PBEsol predicts that Ba13Nb6Mo10O48 [C2] has a volume of 13 Å³/atom.
r²SCAN+U gives BaCuO2 [I41/amd] a volume of 17 Å³/atom.
r²SCAN+rVV10 predicts that AlHTe [I212121] has a volume of 24 Å³/atom.
r2SCAN gives ErRuO4 [P-1] a volume of 12 Å³/atom.
r2SCAN predicts that CaMo4Au2 [Imma] has a volume of 18 Å³/atom.
r2SCAN predicts that Sc6Ni8Rh8Si7 [Fm-3m] has a volume of 14 Å³/atom.
r2SCAN predicts that GdIrO3 [Imma] has a volume of 13 Å³/atom.
r2SCAN gives FeAlB [Pmma] a volume of 10 Å³/atom.
r2SCAN gives Cu2RuO4 [P-1] a volume of 11 Å³/atom.
r2SCAN predicts that FePd6Au [P4/mmm] has a volume of 15 Å³/atom.
r2SCAN gives Al3Si [Cmmm] a volume of 18 Å³/atom.
r²SCAN+rVV10 predicts that Y4FeAs4O [Pc] has a volume of 21 Å³/atom.
r²SCAN+rVV10 predicts that Ti2AsF [P4/mmm] has a volume of 15 Å³/atom.
r2SCAN predicts that Ti3MnFe4Co4AlSi3 [R3m] has a volume of 11 Å³/atom.
r2SCAN gives Ga3N2 [Pm] a volume of 13 Å³/atom.
r2SCAN gives BaW2O7 [P-1] (ISPIN = 1) a volume of 15 Å³/atom.
r²SCAN+rVV10 gives LiInSe2 [Pna21] a volume of 26 Å³/atom.
r²SCAN+rVV10 gives CdAl3Sb5 [P63/mmc] a volume of 27 Å³/atom.
r²SCAN+rVV10 gives La5Sb4P [C2/m] a volume of 33 Å³/atom.
r²SCAN+rVV10 gives La2WO5(O2) [P3] a volume of 13 Å³/atom.
r2SCAN gives calcium ferrite-type CaAl2O4 [Pnma] a volume of 9 Å³/atom. In the lab, CaAl2O4 (P21/c) shows a volume of 12.76 Å³/atom (diffraction).
r2SCAN gives V2Mn2C [P4/mmm] a volume of 12 Å³/atom.
r2SCAN gives NiCuSi2 [P-4m2] a volume of 13 Å³/atom.
r2SCAN predicts that Ta3Ni2Ga [P-3m1] has a volume of 15 Å³/atom.
r²SCAN+rVV10 predicts that MnCu4C2S2 [P1] has a volume of 14 Å³/atom.
r²SCAN+rVV10 gives Cu2Ta2Se5 [P-3m1] a volume of 20 Å³/atom.
r2SCAN predicts that KBa3Ir2NbO12 [R3m] has a volume of 14 Å³/atom.
r²SCAN+rVV10 gives LaTeSO6 [C2/m] a volume of 15 Å³/atom.
r2SCAN gives MgNiCr4S8 [I-4m2] a volume of 18 Å³/atom.
r2SCAN gives Fe7Co3Al10 [P4/mmm] a volume of 12 Å³/atom.
r2SCAN gives Ca2Mg3CdNiS7 [P1] a volume of 19 Å³/atom.
r2SCAN predicts that CaNF [C2] has a volume of 13 Å³/atom.